| formula | space group | case | method | remark | result | experiment |
|---|---|---|---|---|---|---|
| CuPt-ordered GaAlAs2 | - | (01-18) face | r2SCAN+rVV10 | - | semilocal electron affinity 4.00 eV; semilocal ionisation energy 5.37 eV | - |
| SrCu2GeS4 | I-42m | (001) face | r2SCAN+rVV10 | - | semilocal electron affinity 4.00 eV; semilocal ionisation energy 4.99 eV | - |
| BeCdSi2P4 | I-4 | (100) face | r2SCAN+rVV10 | - | semilocal electron affinity 4.03 eV; semilocal ionisation energy 5.61 eV | - |
| Ca3PbSe4 | Pmmm | (010) face | r2SCAN+rVV10 | from the mean of two faces 0.6 eV apart | semilocal electron affinity 2.42 eV; semilocal ionisation energy 4.59 eV | - |
| CaSnO3 | R-3 | (0001) surface | r2SCAN | - | semilocal electron affinity 0.61 eV; semilocal ionisation energy 4.46 eV | CaSnO3 (Pnma): ionisation energy = 8.305 eV (film, 12 nm, in situ UPS) |
| AgAl3As2Te2 | P-4m2 | (001) face | r2SCAN+rVV10 | - | semilocal electron affinity 3.34 eV; semilocal ionisation energy 4.46 eV | - |
| stannite-type Ag2ZnSnS4 | - | (001) face | r2SCAN+rVV10 | - | semilocal electron affinity 4.51 eV; semilocal ionisation energy 5.16 eV | - |
| AsSe2 | C2 | (001) face | r2SCAN+rVV10 | - | semilocal electron affinity 4.15 eV; semilocal ionisation energy 5.01 eV | - |
| BiZrO4 | P-1 | (01-1) face | r2SCAN+rVV10 | about 0.4 eV less on a face of like energy | semilocal electron affinity 4.82 eV; semilocal ionisation energy 6.15 eV | - |
| wurtzite GaN | P6_3mc | (10-10) face | r2SCAN | - | semilocal electron affinity 3.62 eV | electron affinity = 4.06 eV ((10-10) face, scanning tunnelling spectroscopy in vacuum) |
| Zn2SnGeP4 | I-4 | (110) surface | r2SCAN+rVV10 | about 0.4 eV less on a face of like energy | semilocal electron affinity 4.04 eV; semilocal ionisation energy 5.43 eV | - |
| YZnAsO | P4/nmm | (102) face | r2SCAN+rVV10 | - | semilocal electron affinity 2.66 eV; semilocal ionisation energy 4.25 eV | - |
| Cs2SiAs2 | Ibam | (010) face | r2SCAN+rVV10 | about 0.5 eV less on a face of like energy | semilocal electron affinity 0.81 eV; semilocal ionisation energy 2.18 eV | - |
| Cs3Bi2I6Cl3 | P-3m1 | (0001) surface | r2SCAN+rVV10 | the crystal distorts in a learned potential | semilocal electron affinity 3.85 eV; semilocal ionisation energy 6.11 eV | - |
| RbAg3Te2 | C2/m | (001) surface | r2SCAN+rVV10 | - | semilocal electron affinity 2.11 eV; semilocal ionisation energy 2.73 eV | - |
| Cs2HoF5 | Pnma | (110) face | r2SCAN+rVV10 | about 1.2 eV less on a face of like energy; 4f levels left out | semilocal electron affinity 0.44 eV; semilocal ionisation energy 7.82 eV | - |